Computed values

crystal, symmetry, method, B_0 [GPa], experiment
cesium copper hafnium sulfide CsCuHfS3, #62, DFT (r2SCAN), 42, -
silver indium arsenide AgIn4As3, #164, r2SCAN+rVV10, 48, -
chromium zinc nitride Cr3ZnN, #115, DFT (r2SCAN), 129, -
intermetallic Mn4Ni3Cu8Au, #99, DFT (r2SCAN), 149, -
bismuth iron oxide BiFeO3, #185, r2SCAN+rVV10, 149, "BiFeO3 (R3c): bulk modulus = 100 GPa (powder, synchrotron XRD in a diamond anvil cell at room temperature)"
Sn2(PO4)Cl, #40, r2SCAN+rVV10, 39, -
La4Mn3CuSi4B12, #21, DFT (r2SCAN), 124, -
strontium oxide SrO2, #139, DFT (r2SCAN), 87, -
Cu5FeAlRh5O13, #156, r2SCAN+U, 187, -
Sr7Tc9O27, P-31m, DFT (r2SCAN), 197, -
scandium palladium germanide ScPdGe, #189, DFT (r2SCAN), 132, -
ZrNiPt, Pnma, DFT (r2SCAN), 181, -
calcium molybdenum oxide CaMo2O4, #227, r2SCAN+U, 148, -
iron gallium germanide Fe8GaGe2, #71, DFT (r2SCAN), 130, -
cadmium zinc selenide CdZnSe2, #115, DFT (r2SCAN), 58, -
zinc tin antimonide ZnSn2Sb2, #12, r2SCAN+rVV10, 47, -
Ni3CuGe3Si, #6, DFT-PBEsol, 141, -
Y2SiI2, #164, DFT (r2SCAN), 19, -
YSAG (Y3Sc2Al3O12), -, DFT (r2SCAN), 171, -
cobalt iridium oxide CoIr2O4, #227, r2SCAN+U, 197, -
Pt3CuSnGe3, Pm, r2SCAN+rVV10, 137, -
ZrTiCr2Mn2, Imm2, DFT (r2SCAN), 88, -
zirconium niobium carbide Zr3NbC4, #166, DFT (r2SCAN), 250, -
CoNi2B2, C2/m, DFT (r2SCAN), 264, -
intermetallic V3Ni6ZnGa2, #164, DFT (r2SCAN), 196, -
Mn2Co4SiP, P4/mmm, DFT (r2SCAN), 232, -
magnesium iron arsenide MgFeAs, #129, DFT-PBEsol, 109, -
B2O2S, #8, r2SCAN+rVV10, 17, -
hafnium zirconium oxide HfZrO2, #174, DFT (r2SCAN), 217, -
intermetallic Ti2NbAl, #6, DFT (r2SCAN), 131, -
3C-SiC, F-43m, r2SCAN+rVV10, 229, bulk modulus = 224 GPa (β (cubic))
LiZnBeAlO4, I-4, r2SCAN+rVV10, 150, -